DFT results

We ran PET-OMat-S (machine-learned potential) on CdZn3S3Se [P3m1] (+1.5% biaxial strain in the (0001) plane) and found that its mean atomic volume is 23.0 Å^3/atom. When 4H-Ge [P6<sub>3</sub>/mmc] ((10-10)-plane biaxial strain: +3%) is calculated with PET-MAD-S 1.6 (machine-learned potential), the mean atomic volume is 24.1 Å^3/atom. In experiments on unstrained Ge (Fd-3m), the volume is 22.64 Å³/atom (298 K, diffraction). We ran GFN1-xTB (tight binding) on Zr<sub>2</sub>SnPtS<sub>8</sub> [C2/m] and found that its mean atomic volume is 20.2 Å^3/atom. We ran PET-OMat-S (machine-learned potential) on TiPt<sub>7</sub>Si<sub>5</sub>Ge<sub>3</sub> [Pm] (under uniaxial strain of +2.25% in the [100] direction) and found that its mean atomic volume is 16.1 Å^3/atom. We ran DFT-PBE on Hg<sub>4</sub>STe<sub>3</sub> [P-4m2] and found that its mean atomic volume is 34.2 Å^3/atom. When baddeleyite-type HfO<sub>2</sub> is calculated with DFT-PBE, the mean atomic volume is 11.8 Å^3/atom. Measurements on HfO2 (P21/c) find a volume of 11.53 Å³/atom (diffraction). When α-Sr2CrO4 [I4/mmm] is calculated with DFT-PBEsol (remark: not the ground state), the mean atomic volume is 12.6 Å^3/atom. Experimentally, Sr2CrO4 (Pna21) has a volume of 14.80 Å³/atom (diffraction). We ran DFT-PBE on CaBaSn<sub>2</sub>O<sub>6</sub> [P4/mmm] and found that its mean atomic volume is 14.1 Å^3/atom. When SnSSe [R3m] is calculated with r2SCAN+D3(BJ), the mean atomic volume is 23.9 Å^3/atom. We ran DFT-PBE on W<sub>3</sub>Co<sub>3</sub>GeSi<sub>2</sub> [P-62m] and found that its mean atomic volume is 13.1 Å^3/atom. We ran PET-OMat-S (machine-learned potential) on Pb3Si5 [Pmm2] (-1% biaxial strain in the (001) plane) (remark: doubtful: it relaxed to a cell whose proportions differ from the given one's by over 8%) and found that its mean atomic volume is 27.4 Å^3/atom. When Pt<sub>4</sub>Pd<sub>3</sub>NiSi<sub>8</sub> [Pm] ((001)-plane biaxial strain: +1%) is calculated with DFT (r2SCAN), the mean atomic volume is 14.8 Å^3/atom.